Calculated properties

Within HSE06 hybrid DFT, Cs2SrRuO6 [Fm-3m] is found to have a calculated smallest valence-to-conduction band gap at the same k-point of 1.490 eV.
Within HSE06 hybrid DFT, K3InNb2O8 [P-3m1] is found to have a calculated smallest valence-to-conduction band gap at the same k-point of 5.921 eV.
SrSiN2 [I-42d] was studied in PET-OMat-S+D3(BJ) (machine-learned potential), where its volume equals 13.1 Å3/atom. In experiments on SrSiN2 (P21/c), the volume is 13.71 Å³/atom (150 K, diffraction).
Cu2Hg2Ga2TeS5 [P1] was studied in mTASK (remark: doubtful), where its hole effective mass (harmonic mean over directions) equals 0.755 m_e.
Zr3Al3Si2C4 [P-3m1] was studied in AM05, where its density of electronic states g(E) within roughly 0.4 eV on either side of the Fermi level equals 0.294 states/eV per atom.
Rb2AsI5 [I4mm] was studied in PBEsol+D3(BJ), where its relative permittivity εr (electronic contribution, averaged over directions) equals 4.288, its directionally averaged long-wavelength refractive index equals 2.071 and its Δn (ne − no) equals -0.277.
Within SCAN, BaNiCu2 [R-3m] is found to have a density of electronic states g(E) within roughly 0.2 eV on either side of the Fermi level of 0.540 states/eV per atom and a ⟨vF⟩ of 4.873 10⁵ m/s.
Within PBEsol+SOC, VGeO4 [I-4] is found to have a density of electronic states g(E) within roughly 0.2 eV on either side of the Fermi level of 0.437 states/eV per atom, a max. atomic spin moment ms of 0.901 Bohr magnetons and a maximum absolute m_orb over all atomic sites of 0.040 Bohr magnetons.